According to revPBE+D3, Heusler Ru$_2$TiSn has a formation energy from the elements of -0.65 eV per atom.

At the r²SCAN+D4 level, RbCuZrSe3 (Cmcm) shows a formation energy from the elements of -1.31 eV per atom.

At the rev-vdW-DF2 level, Pb$_3$Bi(PO$_4$)$_3$ (Cc) shows a cell parameter a of 10.440 Å, a unit-cell edge length b of 14.731 Å, a c-axis lattice parameter of 9.033 Å and an interaxial angle β of 125.21 deg.

At the DFT (r2SCAN) level, WCl$_4$ (C2/m) shows a magnetization M of 0.00 μB per atom.

At the r²SCAN+rVV10, corrected for spin-orbit coupling level, double perovskite Ba$_2$NiWO$_6$ shows a formation energy from the elements of -2.69 eV per atom.

At the r²SCAN+rVV10 level, HfAu (P4/nmm) shows a cell volume per atom of 19.0 Å³/atom.

At the DFT (LDA) level, fluorite-type AuGa$_2$ shows an isotropic shear modulus of 20.1 GPa, an isotropic Young's modulus of 56.4 GPa, a polycrystalline Poisson's ratio ν of 0.404, an elastic constant C$_{11}$ of 115 GPa, an elastic constant C$_{12}$ of 88.7 GPa and an elastic constant C$_{13}$ of 88.7 GPa.

At the r²SCAN+rVV10 level, Li$_2$GeO$_3$ (Cmc2$_1$) shows a calculated direct gap E$_g$^dir of 4.55 eV. In the lab, it shows an optical gap of 6.0 eV.

According to vdW-DF2, CdI2-type TiCl$_2$ (P$\bar{3}$m1) (remark: it relaxed far from the starting structure) has a μ$_{spin}$(Ti) of 1.42 μ_B.

According to r²SCAN0, Cs$_2$MgSn$_3$Se$_8$ (P2$_1$2$_1$2$_1$) has a formation energy from the elements of -0.95 eV per atom.

According to BEEF-vdW, spinel ZnFe2O4 (Fd-3m) has an isotropic shear modulus of 60.1 GPa, an isotropic Young's modulus of 159 GPa, a polycrystalline Poisson's ratio ν of 0.322, an elastic constant C$_{11}$ of 203 GPa, an elastic constant C$_{12}$ of 122 GPa and an elastic constant C$_{13}$ of 122 GPa. When it is measured, the shear modulus is 62.5 GPa (single crystal, Hill average of ultrasonic elastic constants of Watanabe et al.), the C11 is 250.5 GPa (ultrasonic phase comparison) and the C12 is 140.8 GPa (single crystal, ultrasonic).

According to revPBE+D3, Pb4FeSb6S14 (P21/c) (remark: D3 may have made this false) has a cell volume per atom of 22.8 Å³/atom. Experiment gives it a volume of 24.27 Å³/atom (296 K, diffraction).

According to vdW-DF-cx, alpha-Sr3(PO4)2 (R-3m) has a bulk modulus B$_0$ of 95 GPa. Measurements on Sr3(PO4)2 (R-3m) find a bulk modulus of 89.5 GPa (powder, room-temperature synchrotron XRD in multianvil press to 20 GPa).

According to HSEsol, C15 ZrMo$_2$ (Fd$\bar{3}$m) has a cell volume per atom of 17.7 Å³/atom. As measured, it has a volume of 18.36 Å³/atom (diffraction).

At the MS2 level, WOF$_4$ (P$\bar{1}$) shows a cell parameter a of 5.388 Å, a unit-cell edge length b of 8.834 Å, a c-axis lattice parameter of 8.874 Å, a lattice angle α of 111.33 deg, an interaxial angle β of 92.29 deg and a γ of 92.26 deg.

At the vdW-DF3-opt2 level, Y$_2$Mo$_4$O$_{15}$ (P2$_1$/c) shows a formation energy from the elements of -2.58 eV per atom.

At the B3LYP level, NiSO$_4$ (Cmcm) shows a calculated direct gap E$_g$^dir of 4.97 eV.

At the RPBE level, GaSb-I shows a cell parameter a of 6.284 Å. When it is measured, a = 6.096 Å (cubic, 300 K).

According to r²SCANh, Tl$_2$BiP$_2$S$_7$ (C2/c) (geometry: r2SCAN-rVV10) has a calculated direct gap E$_g$^dir of 2.95 eV.

At the BEEF-vdW level, K$_4$Nb$_2$S$_{11}$ (Pca2$_1$) shows a cell volume per atom of 28.0 Å³/atom. As measured, it has a volume of 25.87 Å³/atom (293 K, diffraction).

At the DFT (LDA) level, zinc-blende CdTe (F$\bar{4}$3m) shows an isotropic shear modulus of 15.3 GPa, an isotropic Young's modulus of 41.4 GPa, a polycrystalline Poisson's ratio ν of 0.350, an elastic constant C$_{11}$ of 58.3 GPa, an elastic constant C$_{12}$ of 39.9 GPa and an elastic constant C$_{13}$ of 39.9 GPa. Experimentally, it has a shear modulus of 14.2 GPa, a Young's modulus of 36.5 GPa (polycrystal, 298 K, hot-pressed), a Poisson's ratio of 0.4, a C11 of 53.5 GPa (300 K) and a C12 of 36.8 GPa (cubic, single crystal).

According to LAK, Th3P4-type Hf$_3$N$_4$ has a bulk modulus B$_0$ of 219 GPa. When Hf3N4 (I-43d) is measured, the bulk modulus is 227 GPa (powder, compression measurements).

According to revPBE, C15 CaAl2 (Fd-3m) has an isotropic shear modulus of 38.8 GPa, an isotropic Young's modulus of 93.8 GPa, a polycrystalline Poisson's ratio ν of 0.208, an elastic constant C$_{11}$ of 106 GPa, an elastic constant C$_{12}$ of 27.2 GPa and an elastic constant C$_{13}$ of 27.2 GPa. Measurements on it find a Young's modulus of 85.5 GPa (nanoindentation) and a C11 of 97 GPa.

At the AM05 level, LuFe$_2$O$_4$ (R$\bar{3}$m) shows a μ$_{spin}$(Fe) of 3.29 μ_B.